crystal & symmetry & system & theory & remark & result & experiment \\
\hline
In4NiPd & #69 & Mg_In center, 1-in-16 replacement & DFT (r2SCAN) & - & substitutional energy -0.25 eV & - \\
AgAl4 & #139 & (101) facet, film 11.4 angstroms in thickness & SevenNet-0 (machine-learned potential) & - & surface formation energy 0.63 J/m2 & - \\
Hf4SSe9Zr & #156 & V_Hf (q = 0) center (site 1 of 4), supercell of 45 atoms & r2SCAN+D3(BJ) & doubtful: the moment doesn't fit the electron count, so bands are partly filled on this k-mesh & theoretical ε(lowest unoccupied) − ε(highest occupied) 0.000 eV & - \\
CuPd2Sn4 & #12 & - & DFT-PBEsol & - & N(E) within ~0.4 eV of EF 0.376 states/eV per atom & - \\
Al10Cu2MoW3 & #123 & Zn_Al center (next to 6 Al, 2 Cu, 1 Mo and 3 W), 1-in-20 replacement & DFT (r2SCAN) & - & substitutional energy 0.68 eV & - \\
C2InNb4Se & #187 & N_C center, dopant: N, 12.5% & optB86b-vdW & - & N(E) within ~0.4 eV of EF 0.475 states/eV per atom & - \\
C40 titanium disilicide & #180 & - & DFT (LDA) & doubtful: it includes the strain energy of another functional's geometry & formation enthalpy -0.64 eV atom⁻¹ & TiSi2 (Fddd): formation enthalpy = -160 kJ/mol (mass spectrometry) \\
GeSiSn2 & #122 & (110) facet, H-capped slab of thickness 8.6 Å & PBEsol+D3(BJ) & - & VBM depth below vacuum 4.49 eV & - \\
B3N2P & C222 & neutral N vacancy (site 1 of 3), 72-atom cell & TASK & - & M_tot per cell 1.001 Bohr magnetons; maximum site-projected spin moment 0.116 Bohr magnetons & - \\
plutonium(III) oxyfluoride & #129 & (100) facet, film 5.9 angstroms in thickness & DFT-PBEsol & - & net spin moment 1.67 μB/atom & - \\
Na2CdSiSe4 & I-4 & (100) surface, 16.7 Å film & rev-vdW-DF2 & - & theoretical smallest valence-to-conduction band gap at the same k-point 1.884 eV & - \\
1T-niobium disulphide & #164 & - & r2SCAN+D3(BJ) & - & average volume per atom 19.3 Å³ per atom & - \\